DFT results

Calculations on W2HfSnSe8 (C2/m) with DFT (PBE) yield an atomic volume of 25.2 Å3/atom.
With r²SCAN+rVV10, we obtain for AcH2 (Fm-3m) a density of states N(E) averaged over approximately EF ± 0.2 eV of 0.285 states/eV per atom and an average electron speed at the Fermi level of 6.010 10⁵ m/s.
With DFT (PBE), we obtain for rhombohedral KNbO3 (R3m) a conduction-band effective mass of 0.94 m_0.
With MACE-MPA-0 (machine-learned potential), we obtain for MnFeNi (I4mm) a bulk modulus of 112 GPa.
With LAK, we obtain for HfZrO4 (Cmmm) (+3% uniaxial strain along [001]) a computed lowest direct band-gap energy E_dir of 4.110 eV.
With HSE06@PBE, we obtain for Ru2GeSi (P2_1) (+0.8% uniaxial strain along [010]) (remark: doubtful: the step to a band edge, which was taken from another method's bands, may not hold here) a computed energy gap of 0.23 eV. Measurements on unstrained RuSi0.5Ge0.5 (alloy, P213) find a band gap of 0.2 eV (electrical transport).
Calculations on TaMo5N6 (C2/m) with MACE-MPA-0 (machine-learned potential) yield an atomic volume of 10.2 Å3/atom.
With DFT (PBE), we obtain for cubic perovskite CaHfO3 (Pm-3m) a ρ_calc of 6.417 g/cm³.